## SrPbLi2H6 [P4/mmm]
PBEsol results
lowest optical phonon at the zone centre (negative if imaginary): -191.9 cm⁻¹

## tetragonal SRO [I4/mcm]
PBE results
lowest optical phonon at the zone centre (negative if imaginary): -111.0 cm⁻¹

## Mg2PI [P3m1]
PBE+D3(BJ) results
lowest optical phonon at the zone centre (negative if imaginary): 50.82 cm⁻¹

## BaCs2Si4 [Ima2]
PBE results
lowest optical phonon at the zone centre (negative if imaginary): -31.50 cm⁻¹

## SnGeSe2 [R-3m], uniaxial ε_[11-20] = +3.6%, ε_⊥ = 0
PET-OMat-S (machine-learned potential) results
lowest optical phonon at the zone centre (negative if imaginary): -97.93 cm⁻¹

## BiTaK2O6 [P4/mmm]
PET-MAD-S 1.6 (machine-learned potential) results
lowest optical phonon at the zone centre (negative if imaginary): -153.9 cm⁻¹

## SnCdZn2O4 [P4mm]
MACE-MPA-0 (machine-learned potential) results
lowest optical phonon at the zone centre (negative if imaginary): -130.3 cm⁻¹

## MgCl2 (magnesium dichloride) [Pnnm]
LDA results
lowest optical phonon at the zone centre (negative if imaginary): 74.82 cm⁻¹

## α-PbO2-type germanium oxide
PBE results
lowest optical phonon at the zone centre (negative if imaginary): 176.9 cm⁻¹
mean electronic relative permittivity: 4.721
long-wavelength refractive index (mean over directions): 2.173
experiment: GeO2 (P42/mnm): electronic permittivity = 4.4 (along c); GeO2 (amorphous): refractive index = 1.606 (fused)

## LiBiO3 [R-3c]
SevenNet-0+D3(BJ) (machine-learned potential) results
lowest optical phonon at the zone centre (negative if imaginary): -182.2 cm⁻¹

## fluorite-type barium chloride, uniaxial ε_[001] = +1.5%, ε_⊥ = 0
PBE results
lowest optical phonon at the zone centre (negative if imaginary): 110.0 cm⁻¹
mean electronic relative permittivity: 2.868
long-wavelength refractive index (mean over directions): 1.694
birefringence (extraordinary less ordinary index): 0.004
experiment: unstrained BaCl2 (α, Pnma): refractive index = 1.736

## SnSiO4 [Cmmm], (001) biaxial strain, ε = +1.6%
LDA results
lowest optical phonon at the zone centre (negative if imaginary): 109.3 cm⁻¹

## elpasolite cesium lithium yttrium chloride
WC results
lowest optical phonon at the zone centre (negative if imaginary): 41.36 cm⁻¹

## CuNi2Ru [R3m]
MACE-MPA-0 (machine-learned potential) results
lowest optical phonon at the zone centre (negative if imaginary): 90.11 cm⁻¹

## anatase-type zirconium oxide, +3% axial strain in the [001] direction
PBEsol results
lowest optical phonon at the zone centre (negative if imaginary): 115.2 cm⁻¹
mean electronic relative permittivity: 4.468
long-wavelength refractive index (mean over directions): 2.114
birefringence (extraordinary less ordinary index): -0.049
experiment: unstrained ZrO2 (baddeleyite, P21/c): size of the birefringence = 0.07 (greatest minus least index); unstrained ZrO2 (phase not stated): electronic permittivity = 4.8 (refractive index squared), refractive index = 2.2 (mean index)

## trigonal Te [P3121], +3% biaxial strain in the (0001) plane
PET-OMat-S+D3(BJ) (machine-learned potential) results
lowest optical phonon at the zone centre (negative if imaginary): 77.02 cm⁻¹